Calculated properties

| Formula | Symmetry | Functional | Bulk modulus [GPa] | measured |
|---|---|---|---|---|
| MgO | Fm-3m | DFT (r2SCAN) | 167 | bulk modulus 160 GPa (NaCl-type cubic, powder, 300 K, synchrotron XRD in diamond-anvil cell) |
| PtSi53 | F-43m | DFT (r2SCAN) | 97 | - |
| La5P4Se | Immm | r2SCAN+rVV10 | 78 | - |
| AlTaO4 | I41md | r2SCAN+rVV10 | 243 | - |
| half-Heusler YAuSn | - | r2SCAN+rVV10 | 93 | - |
| ZrGa2Al | I4/mmm | DFT (r2SCAN) | 108 | - |
| Sr2Pd6Tl | C2/m | DFT (r2SCAN) | 90 | - |
| alpha-Ga2O3 | R-3c | DFT (r2SCAN) | 235 | bulk modulus 220 GPa (powder, synchrotron X-ray diffraction in a diamond-anvil cell) |
| WON | P21/c | DFT (r2SCAN) | 251 | - |
| ZnInGaO4 | R3m | DFT (r2SCAN) | 181 | - |
| NbPSe | Immm | r2SCAN+rVV10 | 139 | - |
| Mg3Ti2O5 | P-3m1 | DFT (r2SCAN) | 200 | - |
| AcB4O6N | Pmn21 | DFT (r2SCAN) | 182 | - |
| hexagonal WC | P-6m2 | DFT (r2SCAN) | 405 | bulk modulus 439 GPa (hexagonal) |
| RaAcGaO4 | I4mm | DFT (r2SCAN) | 123 | - |
| PdSbTe | P213 | DFT (r2SCAN) | 85 | - |
| rock-salt SrS | Fm-3m | DFT (r2SCAN) | 52 | bulk modulus 58 GPa |
| Na2SnO3 | C2/c | DFT (r2SCAN) | 94 | - |
| Zr2Ga3 | Fdd2 | DFT (r2SCAN) | 122 | - |
| cubic double perovskite Ba2YTaO6 | - | DFT (r2SCAN) | 151 | bulk modulus 157 GPa (powder, synchrotron X-ray diffraction in a diamond anvil cell) |
| PaRu3B | Pm-3m | DFT (r2SCAN) | 250 | - |
| PbGe13O28 | Cmmm | r2SCAN+rVV10 | 246 | - |
| Pd2CuAg5 | I4mm | DFT (r2SCAN) | 127 | - |
| MgScAlO4 | R3m | DFT (r2SCAN) | 180 | MgScAlO4 (rhombohedral YbFe2O4-type layered, R-3m): bulk modulus 143 GPa (300 K, high-pressure synchrotron powder XRD) |